Relaxed structures from a DFT study of interstitial Co in Y2O3 (Ia-3)

They can include metastable forms and reference structures, such as a clean host or a free molecule. Learned potentials proposed many of the starting structures, and made any amorphous part.

A periodic cell (CoO48Y32, charge +2, net moment 3 μB), relaxed in DD-RSH-CAM:
81
Lattice="0 0 -10.6087 0 10.6087 0 10.6087 0 0" pbc="T T T"
Y 0.027 5.292 -10.601
O 3.82 1.391 -9.57
O 6.766 3.936 -9.593
O 1.497 6.687 -9.548
O 8.969 9.182 -9.41
O 9.549 1.5 -9.227
O 1.052 3.823 -9.212
O 6.492 6.93 -9.189
O 4.215 9.12 -9.239
O 6.674 1.088 -9.121
O 3.927 4.284 -9.136
O 1.365 9.591 -9.143
O 9.185 6.495 -8.973
Y 5.271 2.66 -8.318
Y 0.154 7.965 -8.281
Y 2.992 0.026 -7.971
Y 7.63 5.146 -7.966
Co 7.956 7.955 -7.956
Y 8.282 0.156 -7.946
Y 2.312 5.276 -7.941
Y 0.033 2.642 -7.594
Y 5.149 7.946 -7.631
O 6.727 9.416 -6.939
O 1.377 1.018 -6.775
O 9.239 4.214 -6.791
O 3.938 6.319 -6.769
O 4.251 1.479 -6.7
O 6.363 3.803 -6.684
O 1.088 6.791 -6.673
O 9.42 8.981 -6.723
O 6.943 6.729 -6.502
O 3.807 9.223 -6.364
O 9.146 1.366 -6.319
O 1.483 3.91 -6.342
Y 5.277 0.01 -5.311
Y 2.648 2.292 -5.302
Y 7.971 2.99 -5.276
Y 0.004 5.299 -5.299
Y 5.31 5.275 -5.292
Y 2.662 7.591 -5.27
Y 0.01 10.595 -5.281
Y 7.948 8.281 -5.15
O 6.775 1.375 -4.284
O 3.844 3.921 -4.273
O 1.481 9.208 -4.252
O 9.121 6.672 -4.214
O 1.036 1.462 -3.919
O 9.569 3.819 -3.911
O 4.286 6.773 -3.926
O 6.322 9.143 -3.94
O 3.921 1.03 -3.842
O 6.699 4.25 -3.821
O 1.39 6.343 -3.819
O 9.227 9.55 -3.806
Y 5.302 2.649 -3.008
Y 0.024 7.941 -2.988
Y 7.596 0.031 -2.661
Y 3.011 5.303 -2.652
Y 2.292 10.607 -2.651
Y 8.316 5.271 -2.642
Y 0.002 2.653 -2.296
Y 5.28 7.97 -2.315
O 9.213 1.052 -1.482
O 1.383 4.272 -1.461
O 6.685 6.361 -1.497
O 3.913 9.568 -1.484
O 6.343 1.483 -1.392
O 4.268 3.84 -1.384
O 9.59 6.768 -1.363
O 1.017 9.138 -1.377
O 3.823 6.703 -1.052
O 6.792 9.239 -1.089
O 1.46 1.381 -1.03
O 9.138 3.927 -1.019
Y 7.964 7.63 -0.153
Y 5.299 0.003 -0.005
Y 10.602 0.027 -0.011
Y 7.941 2.313 -0.027
Y 2.656 3.01 0
Y 5.293 5.316 -0.022
Y 2.642 8.32 -0.034

A periodic cell (CoO48Y32, charge +4, net moment 3 μB), relaxed in DD-RSH-CAM with forces of up to 0.16 eV/Å left:
81
Lattice="0 0 -10.6087 0 10.6087 0 10.6087 0 0" pbc="T T T"
O 3.807 1.399 -9.573
O 6.755 3.941 -9.635
O 1.536 6.672 -9.563
O 8.895 9.159 -9.351
O 4.188 9.14 -9.277
O 9.524 1.489 -9.228
O 1.046 3.819 -9.216
O 3.923 4.275 -9.158
O 1.364 9.609 -9.164
O 6.648 1.097 -9.113
O 9.229 6.533 -8.925
O 6.697 7.084 -8.9
Y 5.25 2.666 -8.315
Y 0.268 7.938 -8.289
Y 2.964 0.069 -7.983
Y 8.236 0.196 -7.974
Y 7.713 5.041 -8.048
Y 2.335 5.26 -7.945
Co 8.079 7.972 -7.943
Y 5.039 8.034 -7.691
Y 0.038 2.635 -7.604
O 6.778 9.227 -6.966
O 1.367 1.027 -6.769
O 9.25 4.184 -6.799
O 4.006 6.333 -6.786
O 9.343 8.76 -6.792
O 4.242 1.503 -6.691
O 6.382 3.838 -6.71
O 1.148 6.788 -6.675
O 7.233 6.626 -6.418
O 3.787 9.264 -6.376
O 9.127 1.323 -6.32
O 1.481 3.918 -6.348
Y 5.219 0.039 -5.262
Y 2.631 2.311 -5.303
Y 7.963 2.985 -5.277
Y 5.237 5.2 -5.264
Y -0.001 5.308 -5.31
Y 2.67 7.606 -5.259
Y 0.047 0.051 -5.236
Y 7.96 8.358 -5.051
O 6.753 1.378 -4.29
O 3.816 3.913 -4.267
O 1.486 9.225 -4.251
O 9.067 6.681 -4.223
O 1.026 1.475 -3.92
O 9.551 3.833 -3.918
O 4.288 6.756 -3.93
O 6.292 9.168 -3.921
O 3.902 1.039 -3.837
O 6.678 4.249 -3.819
O 1.375 6.356 -3.828
O 9.24 9.581 -3.808
Y 5.29 2.637 -3.007
Y 0.034 7.947 -2.992
Y 2.967 5.303 -2.666
Y 2.289 0.009 -2.641
Y 7.581 0.059 -2.644
Y 8.302 5.267 -2.638
Y 10.595 2.672 -2.302
Y 5.27 7.962 -2.304
O 9.204 1.063 -1.485
O 1.368 4.272 -1.466
O 3.907 9.563 -1.502
O 6.334 1.491 -1.396
O 4.237 3.82 -1.403
O 6.676 6.361 -1.423
O 9.588 6.783 -1.37
O 1.006 9.141 -1.384
O 3.812 6.683 -1.065
O 6.794 9.241 -1.086
O 1.439 1.381 -1.032
O 9.135 3.938 -1.01
Y 7.983 7.651 -0.184
Y 5.229 5.216 -0.106
Y 2.635 8.319 -0.071
Y 0 0.047 -0.027
Y 5.281 0.024 -0.026
Y 7.939 2.313 -0.049
Y 2.624 2.991 -0.005
Y 0.05 5.292 -0.014

A periodic cell (CoO48Y32, charge +5, net moment 6 μB), relaxed in HSE06 with forces of up to 0.11 eV/Å left:
81
Lattice="0 0 -10.6087 0 10.6087 0 10.6087 0 0" pbc="T T T"
O 8.865 9.313 -9.699
O 3.832 1.375 -9.572
O 6.775 3.922 -9.585
O 1.508 6.698 -9.547
O 6.68 1.118 -9.175
O 1.021 3.852 -9.24
O 6.303 6.754 -9.225
O 4.24 9.141 -9.229
O 3.902 4.244 -9.139
O 9.202 6.319 -9.137
O 1.244 9.592 -9.05
O 9.819 1.224 -8.947
Y 5.28 2.705 -8.304
Y 0.026 7.677 -8.289
Co 0.192 0.001 -7.957
Y 3.158 0.001 -7.957
Y 7.993 0 -7.957
Y 2.379 5.304 -7.957
Y 7.544 5.306 -7.958
Y 0.026 2.933 -7.625
Y 5.28 7.904 -7.611
O 9.819 9.385 -6.967
O 1.244 1.018 -6.864
O 9.202 4.291 -6.778
O 3.901 6.365 -6.776
O 4.241 1.468 -6.686
O 6.303 3.855 -6.69
O 1.023 6.758 -6.674
O 6.68 9.492 -6.74
O 1.507 3.912 -6.366
O 6.774 6.687 -6.329
O 3.832 9.234 -6.343
O 8.865 1.297 -6.218
Y 2.703 2.347 -5.275
Y 7.895 3.143 -5.276
Y 5.264 5.328 -5.295
Y 2.646 7.631 -5.291
Y 5.274 10.579 -5.273
Y 0.015 5.309 -5.239
Y 7.864 8.247 -5.214
Y 10.592 0.036 -5.042
O 6.922 1.343 -4.371
O 3.795 3.928 -4.26
O 9.12 6.687 -4.266
O 1.472 9.265 -4.238
O 1.09 1.517 -3.927
O 9.557 3.832 -3.92
O 4.241 6.818 -3.916
O 6.362 9.111 -3.87
O 3.977 1.063 -3.813
O 6.655 4.272 -3.803
O 1.38 6.36 -3.814
O 9.217 9.526 -3.814
Y 5.28 2.705 -2.984
Y 0.011 7.906 -2.982
Y 2.391 -0.001 -2.654
Y 7.621 0 -2.653
Y 2.982 5.305 -2.653
Y 8.292 5.304 -2.653
Y 0.01 2.703 -2.323
Y 5.279 7.905 -2.322
O 9.217 1.083 -1.492
O 1.38 4.248 -1.492
O 6.655 6.338 -1.505
O 3.976 9.547 -1.492
O 6.362 1.497 -1.437
O 4.24 3.79 -1.39
O 9.556 6.777 -1.387
O 1.089 9.093 -1.378
O 1.473 1.345 -1.069
O 9.121 3.923 -1.039
O 3.795 6.68 -1.045
O 6.921 9.265 -0.936
Y 10.593 10.575 -0.263
Y 7.864 2.363 -0.093
Y 0.016 5.301 -0.068
Y 5.275 0.029 -0.033
Y 2.646 2.979 -0.013
Y 5.265 5.28 -0.012
Y 7.894 7.466 -0.03
Y 2.703 8.262 -0.033

A periodic cell (CoO48Y32, charge +4, net moment 5 μB), relaxed in HSE06 with forces of up to 0.16 eV/Å left:
81
Lattice="0 0 -10.6087 0 10.6087 0 10.6087 0 0" pbc="T T T"
O 3.807 1.396 -9.575
O 6.766 3.958 -9.626
O 1.544 6.666 -9.566
O 8.926 9.171 -9.368
O 4.202 9.126 -9.274
O 9.532 1.494 -9.232
O 1.046 3.814 -9.219
O 1.368 9.61 -9.163
O 6.648 1.095 -9.11
O 3.929 4.28 -9.146
O 9.239 6.518 -8.963
O 6.689 7.092 -8.918
Y 5.259 2.669 -8.307
Y 0.269 7.939 -8.3
Y 2.966 0.065 -7.986
Y 8.235 0.203 -7.968
Y 7.716 5.057 -8.022
Co 8.083 7.982 -7.954
Y 2.338 5.259 -7.941
Y 5.049 8.032 -7.67
Y 0.042 2.631 -7.611
O 6.757 9.288 -6.944
O 1.363 1.015 -6.776
O 9.258 4.187 -6.802
O 4.002 6.327 -6.785
O 9.339 8.768 -6.79
O 4.243 1.508 -6.69
O 6.384 3.821 -6.696
O 1.132 6.795 -6.673
O 7.132 6.636 -6.414
O 3.779 9.264 -6.37
O 9.124 1.323 -6.313
O 1.489 3.916 -6.346
Y 5.225 0.041 -5.268
Y 2.632 2.31 -5.3
Y 7.968 2.979 -5.269
Y 5.253 5.209 -5.263
Y 0.007 5.295 -5.312
Y 2.666 7.609 -5.257
Y 0.041 0.043 -5.24
Y 7.922 8.352 -5.062
O 6.759 1.374 -4.289
O 3.81 3.917 -4.266
O 9.045 6.665 -4.259
O 1.486 9.225 -4.255
O 1.02 1.475 -3.924
O 9.561 3.825 -3.917
O 4.29 6.765 -3.931
O 6.277 9.169 -3.915
O 3.907 1.037 -3.832
O 6.674 4.244 -3.806
O 1.368 6.352 -3.823
O 9.231 9.572 -3.812
Y 5.285 2.638 -2.999
Y 0.025 7.952 -2.999
Y 2.97 5.301 -2.662
Y 2.295 0.007 -2.645
Y 7.587 0.058 -2.642
Y 8.293 5.257 -2.643
Y 10.602 2.665 -2.304
Y 5.27 7.963 -2.302
O 9.211 1.059 -1.49
O 1.369 4.27 -1.474
O 3.912 9.568 -1.502
O 6.335 1.501 -1.387
O 4.245 3.818 -1.391
O 6.678 6.357 -1.427
O 9.595 6.776 -1.391
O 0.998 9.132 -1.386
O 3.81 6.682 -1.06
O 6.806 9.243 -1.075
O 1.453 1.373 -1.032
O 9.13 3.941 -1.014
Y 8.003 7.646 -0.197
Y 5.232 5.226 -0.093
Y 2.638 8.315 -0.071
Y 0.001 0.046 -0.027
Y 5.284 0.025 -0.024
Y 7.943 2.32 -0.042
Y 2.627 2.988 -0.006
Y 0.049 5.289 -0.014

A periodic cell (CoO48Y32, charge +4, net moment 1 μB), relaxed in HSE06 with forces of up to 0.16 eV/Å left:
81
Lattice="0 0 -10.6087 0 10.6087 0 10.6087 0 0" pbc="T T T"
Y 2.656 2.99 -10.601
O 3.818 1.389 -9.564
O 6.77 3.965 -9.617
O 1.476 6.674 -9.547
O 4.189 9.104 -9.258
O 8.845 9.121 -9.29
O 9.544 1.48 -9.237
O 1.05 3.804 -9.22
O 6.658 1.115 -9.101
O 3.93 4.3 -9.147
O 6.666 7.169 -9.101
O 1.347 9.617 -9.141
O 9.107 6.637 -8.793
Y 5.258 2.678 -8.306
Y 0.21 7.968 -8.253
Y 2.988 0.037 -7.97
Y 8.247 0.2 -7.955
Y 7.679 5.083 -7.972
Co 7.958 7.952 -7.961
Y 2.316 5.267 -7.939
Y 5.087 7.945 -7.667
Y 0.046 2.623 -7.604
O 6.812 9.253 -7.164
O 1.374 1.004 -6.76
O 9.257 4.182 -6.804
O 3.962 6.295 -6.768
O 9.251 8.734 -6.817
O 4.252 1.502 -6.682
O 6.367 3.832 -6.674
O 1.113 6.809 -6.655
O 7.115 6.804 -6.662
O 3.833 9.239 -6.365
O 9.138 1.327 -6.297
O 1.486 3.914 -6.343
Y 2.641 2.315 -5.304
Y 7.968 2.984 -5.267
Y 5.25 5.215 -5.262
Y 0.003 5.3 -5.301
Y 2.674 7.605 -5.259
Y 5.205 0.047 -5.241
Y 0.048 0.058 -5.207
Y 7.937 8.236 -5.095
O 6.76 1.375 -4.294
O 3.824 3.92 -4.264
O 9.1 6.653 -4.19
O 1.501 9.228 -4.249
O 6.293 9.142 -3.967
O 1.036 1.48 -3.912
O 9.566 3.811 -3.914
O 4.297 6.765 -3.928
O 3.914 1.04 -3.819
O 6.685 4.254 -3.804
O 1.388 6.347 -3.816
O 9.233 9.542 -3.839
Y 5.304 2.644 -2.989
Y 0.035 7.941 -2.99
Y 7.603 0.045 -2.675
Y 2.987 5.307 -2.659
Y 2.308 -0.001 -2.63
Y 8.306 5.255 -2.625
Y 10.605 2.661 -2.303
Y 5.27 7.969 -2.312
O 9.223 1.048 -1.501
O 1.382 4.268 -1.471
O 6.681 6.369 -1.466
O 3.916 9.568 -1.487
O 6.342 1.49 -1.388
O 4.264 3.827 -1.384
O 1.004 9.143 -1.374
O 9.623 6.765 -1.346
O 3.806 6.687 -1.051
O 6.808 9.259 -1.115
O 1.47 1.382 -1.028
O 9.145 3.928 -1.004
Y 7.987 7.684 -0.215
Y 5.259 5.249 -0.09
Y 5.303 0.003 0
Y 0.035 0.072 -0.033
Y 7.94 2.314 -0.038
Y 0.081 5.262 -0.042
Y 2.629 8.309 -0.044

A periodic cell (CoO48Y32, charge +3, net moment 4 μB), relaxed in HSE06:
81
Lattice="0 0 -10.6087 0 10.6087 0 10.6087 0 0" pbc="T T T"
O 3.821 1.388 -9.571
O 6.769 3.942 -9.602
O 1.469 6.691 -9.542
O 8.958 9.199 -9.406
O 4.202 9.105 -9.257
O 9.557 1.517 -9.245
O 1.052 3.819 -9.222
O 6.509 6.957 -9.191
O 6.671 1.097 -9.112
O 3.93 4.296 -9.135
O 1.373 9.623 -9.149
O 9.097 6.644 -8.735
Y 5.262 2.66 -8.313
Y 0.21 8.015 -8.235
Y 2.997 0.03 -7.973
Y 8.301 0.201 -7.973
Co 7.956 7.955 -7.956
Y 7.611 5.101 -7.939
Y 2.306 5.271 -7.938
Y 5.093 7.895 -7.677
Y 0.041 2.642 -7.599
O 6.815 9.267 -7.177
O 1.374 1.006 -6.777
O 9.242 4.205 -6.8
O 3.93 6.288 -6.762
O 4.252 1.483 -6.69
O 6.355 3.785 -6.667
O 1.101 6.806 -6.655
O 9.403 8.954 -6.721
O 6.954 6.712 -6.506
O 3.834 9.219 -6.37
O 9.144 1.36 -6.31
O 1.483 3.914 -6.341
Y 0.014 0 -5.261
Y 5.226 0.033 -5.265
Y 2.64 2.304 -5.303
Y 7.977 2.981 -5.263
Y 0.002 5.299 -5.297
Y 5.301 5.262 -5.28
Y 2.666 7.596 -5.255
Y 7.968 8.24 -5.122
O 6.768 1.365 -4.298
O 3.835 3.919 -4.271
O 1.492 9.216 -4.251
O 9.119 6.663 -4.192
O 6.314 9.133 -3.982
O 1.028 1.468 -3.925
O 9.574 3.815 -3.91
O 4.29 6.771 -3.93
O 3.919 1.027 -3.833
O 6.697 4.249 -3.803
O 1.388 6.337 -3.807
O 9.234 9.539 -3.796
Y 5.304 2.652 -2.999
Y 0.036 7.94 -2.975
Y 7.601 0.037 -2.675
Y 3.011 5.301 -2.659
Y 2.293 0.001 -2.644
Y 8.311 5.265 -2.628
Y 0 2.65 -2.304
Y 5.268 7.971 -2.328
O 9.215 1.053 -1.5
O 1.385 4.275 -1.47
O 6.678 6.372 -1.507
O 3.915 9.574 -1.496
O 6.338 1.487 -1.393
O 4.275 3.833 -1.378
O 1.014 9.14 -1.373
O 9.598 6.778 -1.321
O 3.811 6.695 -1.052
O 6.793 9.248 -1.111
O 1.469 1.383 -1.032
O 9.144 3.937 -1.005
Y 7.945 7.671 -0.181
Y 0.003 0.04 -0.023
Y 5.301 0.003 -0.006
Y 7.935 2.321 -0.04
Y 2.664 2.998 0
Y 0.077 5.269 -0.038
Y 5.289 5.302 -0.042
Y 2.637 8.314 -0.048

A periodic cell (CoO48Y32, charge -3), relaxed in HSE06:
81
Lattice="0 0 -10.6087 0 10.6087 0 10.6087 0 0" pbc="T T T"
Y 0.024 0.096 -10.569
Y 2.607 2.954 -10.56
Y 5.275 5.314 -10.603
O 3.958 1.415 -9.666
O 6.775 3.947 -9.578
O 1.526 6.673 -9.615
O 9.095 9.252 -9.598
O 9.393 1.627 -9.281
O 1.019 3.898 -9.251
O 4.308 9.097 -9.284
O 1.381 9.431 -9.336
O 9.224 6.349 -9.154
O 6.348 6.8 -9.239
O 6.672 1.03 -9.144
O 3.918 4.246 -9.105
Y 5.346 2.673 -8.329
Y 0.025 8.023 -8.257
Co 0.985 0.028 -7.985
Y 3.25 0.011 -7.994
Y 2.31 5.33 -7.979
Y 7.628 5.315 -7.977
Y 8.334 10.606 -7.963
Y 0.022 2.632 -7.693
Y 5.34 7.964 -7.618
O 9.229 4.282 -6.813
O 3.941 6.384 -6.815
O 6.656 9.601 -6.806
O 4.28 1.55 -6.697
O 6.367 3.848 -6.691
O 1.044 6.756 -6.717
O 9.372 8.98 -6.656
O 1.347 1.218 -6.617
O 1.529 3.97 -6.373
O 6.804 6.693 -6.436
O 9.081 1.377 -6.349
O 3.936 9.228 -6.311
Y 2.621 7.678 -5.383
Y 0.005 10.534 -5.394
Y 5.34 0.047 -5.312
Y 2.637 2.358 -5.285
Y 7.975 3.009 -5.335
Y 0.02 5.302 -5.337
Y 5.372 5.406 -5.237
Y 7.871 8.245 -5.221
O 6.814 1.415 -4.266
O 9.218 6.69 -4.321
O 3.835 3.97 -4.244
O 1.491 9.234 -4.248
O 9.559 3.841 -3.955
O 1.043 1.513 -3.907
O 4.173 6.843 -3.948
O 6.3 9.258 -3.914
O 3.924 1.087 -3.833
O 6.691 4.205 -3.81
O 1.384 6.352 -3.837
O 9.211 9.536 -3.803
Y 5.297 2.668 -3.008
Y 0.012 7.972 -3.023
Y 2.293 0.017 -2.679
Y 7.64 0.023 -2.679
Y 2.986 5.321 -2.669
Y 8.25 5.405 -2.74
Y 5.397 7.895 -2.394
Y 10.593 2.687 -2.337
O 9.22 1.113 -1.526
O 1.375 4.275 -1.506
O 3.949 9.569 -1.544
O 6.344 1.481 -1.425
O 4.249 3.808 -1.374
O 6.69 6.297 -1.395
O 9.557 6.831 -1.414
O 1.059 9.146 -1.444
O 1.494 1.415 -1.11
O 9.096 3.98 -1.081
O 3.841 6.677 -1.092
O 6.835 9.215 -1.096
Y 7.927 2.358 -0.057
Y 2.656 8.3 -0.089
Y 5.347 10.595 -0.067
Y 10.605 5.339 -0.028
Y 7.975 7.615 0

A periodic cell (CoO48Y32, charge -2, net moment 1 μB), relaxed in HSE06:
81
Lattice="0 0 -10.6087 0 10.6087 0 10.6087 0 0" pbc="T T T"
Y 5.259 5.305 -10.606
Y 10.591 5.315 -10.6
Y 7.954 7.611 -10.601
Y 0 0.082 -10.544
Y 2.591 2.944 -10.547
O 3.927 1.408 -9.638
O 6.758 3.945 -9.573
O 1.49 6.651 -9.583
O 9.06 9.24 -9.581
O 9.37 1.614 -9.26
O 1.327 9.404 -9.314
O 1.005 3.87 -9.226
O 6.333 6.79 -9.228
O 4.278 9.089 -9.25
O 6.648 1.024 -9.124
O 3.902 4.252 -9.104
O 9.195 6.335 -9.13
Y 5.319 2.659 -8.323
Y 0 7.992 -8.248
Y 3.222 0.006 -7.959
Y 8.313 0.003 -7.957
Y 2.275 5.306 -7.958
Y 7.603 5.303 -7.958
Co 0.956 10.601 -7.955
Y 0.004 2.608 -7.669
Y 5.314 7.953 -7.593
O 9.197 4.277 -6.783
O 3.903 6.356 -6.809
O 6.652 9.583 -6.791
O 4.279 1.527 -6.664
O 6.332 3.823 -6.686
O 1.005 6.736 -6.688
O 9.373 8.998 -6.654
O 1.34 1.194 -6.6
O 9.068 1.37 -6.331
O 1.491 3.952 -6.337
O 6.758 6.668 -6.346
O 3.925 9.207 -6.279
Y 2.591 7.667 -5.371
Y 0.001 10.526 -5.366
Y 5.323 0.015 -5.282
Y 2.612 2.324 -5.261
Y 7.956 2.999 -5.319
Y 5.263 5.307 -5.306
Y 10.594 5.29 -5.313
Y 7.904 8.276 -5.273
O 9.091 6.659 -4.252
O 6.797 1.396 -4.237
O 3.801 3.94 -4.241
O 1.476 9.214 -4.22
O 1.03 1.484 -3.882
O 9.54 3.812 -3.923
O 4.236 6.805 -3.939
O 6.316 9.142 -3.902
O 3.918 1.058 -3.802
O 6.657 4.27 -3.814
O 1.361 6.349 -3.819
O 9.198 9.52 -3.795
Y 5.282 2.658 -2.992
Y 10.591 7.959 -2.991
Y 2.27 0.002 -2.652
Y 7.625 0 -2.652
Y 2.971 5.302 -2.653
Y 8.281 5.307 -2.654
Y 10.592 2.65 -2.314
Y 5.285 7.951 -2.315
O 9.197 1.089 -1.511
O 1.358 4.263 -1.487
O 6.655 6.338 -1.49
O 3.917 9.548 -1.506
O 6.318 1.471 -1.406
O 4.241 3.808 -1.368
O 9.541 6.796 -1.382
O 1.033 9.124 -1.423
O 1.472 1.394 -1.083
O 9.086 3.95 -1.057
O 3.798 6.672 -1.069
O 6.795 9.214 -1.069
Y 7.905 2.335 -0.029
Y 2.611 8.285 -0.04
Y 5.321 10.598 -0.029

A periodic cell (CoO48Y32, charge -1), relaxed in HSE06:
81
Lattice="0 0 -10.6087 0 10.6087 0 10.6087 0 0" pbc="T T T"
Y 10.578 0.022 -10.606
Y 2.621 2.97 -10.583
O 3.888 1.4 -9.615
O 6.768 3.934 -9.569
O 1.48 6.647 -9.58
O 9.058 9.22 -9.593
O 9.458 1.579 -9.263
O 1.324 9.416 -9.278
O 1.026 3.833 -9.227
O 6.331 6.786 -9.229
O 4.271 9.091 -9.246
O 6.67 1.032 -9.123
O 3.91 4.256 -9.114
O 9.199 6.325 -9.132
Y 5.315 2.658 -8.318
Y 10.576 7.943 -8.283
Co 0.885 0.001 -7.958
Y 3.2 0 -7.957
Y 8.333 0 -7.957
Y 2.288 5.304 -7.957
Y 7.59 5.305 -7.958
Y 10.576 2.666 -7.633
Y 5.315 7.951 -7.597
O 9.199 4.284 -6.783
O 3.91 6.353 -6.801
O 6.67 9.578 -6.792
O 4.271 1.518 -6.669
O 6.331 3.823 -6.685
O 1.026 6.777 -6.688
O 9.458 9.03 -6.651
O 1.324 1.194 -6.637
O 9.057 1.39 -6.322
O 1.48 3.963 -6.334
O 6.768 6.675 -6.345
O 3.888 9.209 -6.3
Y 5.317 0.012 -5.285
Y 2.618 2.326 -5.275
Y 7.942 3.011 -5.301
Y 5.273 5.305 -5.305
Y 10.594 5.311 -5.307
Y 2.622 7.639 -5.331
Y 7.92 8.287 -5.288
Y 10.577 10.588 -5.309
O 9.091 6.674 -4.252
O 1.469 9.227 -4.252
O 6.785 1.396 -4.241
O 3.798 3.937 -4.245
O 1.027 1.488 -3.884
O 9.549 3.819 -3.922
O 4.238 6.8 -3.934
O 6.32 9.132 -3.913
O 3.911 1.058 -3.806
O 6.658 4.27 -3.81
O 1.364 6.352 -3.815
O 9.197 9.544 -3.796
Y 5.283 2.656 -2.993
Y 10.589 7.957 -3.002
Y 2.28 0 -2.653
Y 7.599 0.001 -2.653
Y 2.976 5.305 -2.653
Y 8.286 5.304 -2.653
Y 10.589 2.652 -2.304
Y 5.282 7.953 -2.313
O 9.197 1.065 -1.51
O 1.364 4.257 -1.491
O 6.659 6.34 -1.496
O 3.911 9.552 -1.499
O 6.319 1.478 -1.393
O 4.237 3.809 -1.373
O 9.548 6.79 -1.384
O 1.026 9.122 -1.422
O 1.47 1.383 -1.055
O 9.091 3.935 -1.053
O 3.798 6.672 -1.061
O 6.785 9.213 -1.066
Y 7.919 2.322 -0.018
Y 5.273 5.304 -0.002
Y 10.594 5.299 0.001
Y 7.942 7.598 -0.005
Y 2.618 8.283 -0.032
Y 5.318 10.597 -0.02

A periodic cell (CoO48Y32, net moment 1 μB), relaxed in HSE06 with forces of up to 0.18 eV/Å left:
81
Lattice="0 0 -10.6087 0 10.6087 0 10.6087 0 0" pbc="T T T"
Y 0.01 0.076 -10.592
Y 2.625 2.987 -10.593
O 3.835 1.391 -9.596
O 6.76 3.935 -9.574
O 1.478 6.634 -9.586
O 9.121 9.242 -9.538
O 9.411 1.576 -9.249
O 1.025 3.843 -9.243
O 9.189 6.308 -9.153
O 6.333 6.802 -9.235
O 4.252 9.123 -9.236
O 6.627 1.049 -9.138
O 3.909 4.261 -9.125
O 1.377 9.401 -9.12
Y 5.285 2.663 -8.317
Y 10.584 7.821 -8.318
Y 3.033 0.037 -7.99
Y 8.226 0.039 -7.983
Y 2.306 5.288 -7.959
Y 7.582 5.295 -7.965
Co 0.428 10.459 -7.816
Y 0.007 2.666 -7.661
Y 5.291 7.962 -7.612
O 9.218 4.274 -6.805
O 3.916 6.357 -6.799
O 6.684 9.562 -6.788
O 4.257 1.5 -6.688
O 6.335 3.82 -6.691
O 1.032 6.759 -6.685
O 9.639 9.196 -6.721
O 1.382 1.046 -6.636
O 9.129 1.382 -6.364
O 1.49 3.912 -6.36
O 6.795 6.698 -6.353
O 3.819 9.233 -6.347
Y 5.291 0 -5.303
Y 2.652 2.312 -5.28
Y 7.952 3.005 -5.321
Y 5.296 5.318 -5.309
Y 10.607 5.286 -5.302
Y 2.631 7.628 -5.315
Y 7.962 8.318 -5.314
Y 10.575 0.041 -5.153
O 6.798 1.38 -4.273
O 3.815 3.936 -4.263
O 9.12 6.692 -4.278
O 1.476 9.236 -4.223
O 1.054 1.519 -3.871
O 9.552 3.811 -3.934
O 4.243 6.803 -3.936
O 6.351 9.111 -3.936
O 3.927 1.047 -3.809
O 6.678 4.268 -3.828
O 1.373 6.35 -3.816
O 9.202 9.537 -3.784
Y 5.3 2.661 -3.009
Y 0.002 7.948 -2.977
Y 2.991 5.303 -2.657
Y 8.288 5.316 -2.67
Y 2.31 0.003 -2.628
Y 7.589 0.001 -2.644
Y 10.591 2.668 -2.298
Y 5.294 7.953 -2.316
O 9.215 1.057 -1.501
O 1.368 4.263 -1.498
O 6.673 6.353 -1.497
O 3.916 9.547 -1.495
O 6.317 1.478 -1.406
O 4.247 3.811 -1.384
O 9.546 6.799 -1.386
O 1.037 9.134 -1.363
O 1.486 1.395 -1.062
O 9.086 3.937 -1.07
O 3.804 6.68 -1.058
O 6.785 9.227 -1.051
Y 7.902 2.333 -0.033
Y 5.285 5.308 -0.009
Y 10.589 5.287 -0.026
Y 7.944 7.62 -0.005
Y 2.639 8.277 -0.009
Y 5.287 10.606 -0.018

A periodic cell (CoO48Y32, charge +1, net moment 2 μB), relaxed in HSE06 with forces of up to 0.12 eV/Å left:
81
Lattice="0 0 -10.6087 0 10.6087 0 10.6087 0 0" pbc="T T T"
Y 2.641 3.01 -10.527
O 3.81 1.389 -9.56
O 6.789 3.937 -9.585
O 1.476 6.702 -9.604
O 9.126 9.252 -9.595
O 9.577 1.5 -9.252
O 6.332 6.803 -9.251
O 1.014 3.848 -9.248
O 9.224 6.356 -9.152
O 4.262 9.139 -9.242
O 6.686 1.057 -9.138
O 3.921 4.274 -9.12
O 1.38 9.585 -9.14
Y 5.319 2.665 -8.321
Y 10.599 7.976 -8.335
Y 8.302 0.016 -7.975
Y 2.29 5.347 -7.984
Y 7.593 5.328 -7.98
Y 3.004 10.606 -7.971
Y 10.582 2.683 -7.631
Y 5.298 7.975 -7.623
O 1.371 1.069 -6.832
O 9.212 4.289 -6.817
O 3.911 6.368 -6.812
O 6.675 9.592 -6.803
O 4.278 1.495 -6.707
O 6.327 3.842 -6.7
O 1.03 6.817 -6.714
O 9.572 9.154 -6.704
O 9.114 1.406 -6.371
O 1.485 3.957 -6.395
O 6.773 6.703 -6.357
O 3.817 9.252 -6.35
Y 2.654 2.338 -5.429
Y 5.308 0.021 -5.314
Y 10.601 0.032 -5.331
Y 7.948 3.026 -5.344
Y 5.288 5.333 -5.326
Y 10.601 5.327 -5.329
Y 2.636 7.633 -5.345
Y 7.95 8.333 -5.331
O 6.805 1.397 -4.276
O 9.11 6.713 -4.288
O 1.47 9.249 -4.304
O 3.745 3.922 -4.192
O 9.536 3.836 -3.956
O 1.124 1.571 -3.925
O 6.678 4.304 -3.851
O 4.248 6.83 -3.949
O 6.345 9.139 -3.938
O 3.9 1.144 -3.777
O 1.363 6.393 -3.836
O 9.225 9.6 -3.842
Y 5.402 2.678 -3.007
Y 10.583 7.981 -3.028
Y 7.608 0.005 -2.664
Co 2.647 2.679 -2.677
Y 8.294 5.341 -2.681
Y 2.981 5.43 -2.662
Y 2.31 10.53 -2.679
Y 10.5 2.663 -2.339
Y 5.317 7.971 -2.317
O 1.393 4.197 -1.571
O 9.223 1.04 -1.495
O 6.676 6.352 -1.501
O 3.93 9.561 -1.51
O 6.366 1.51 -1.389
O 4.173 3.776 -1.421
O 9.556 6.812 -1.408
O 1.045 9.121 -1.398
O 1.543 1.422 -1.144
O 9.098 3.947 -1.069
O 6.791 9.239 -1.06
O 3.825 6.707 -1.039
Y 0.005 0.01 -0.024
Y 5.302 0.017 -0.019
Y 7.956 2.315 -0.001
Y 5.297 5.313 -0.009
Y 10.596 5.325 -0.031
Y 7.954 7.622 -0.015
Y 2.655 8.321 -0.001
